First-principles data

r2SCAN gives α-Zn2P2O7 in C2/c a hydrostatic bulk modulus of 101 GPa.
When LiSi (I41/a) is measured, the volume is 15.70 Å³/atom (293 K, diffraction). r2SCAN gives LiSi in I4$_1$/a, no. 88 a volume of 15.6 Å³/atom.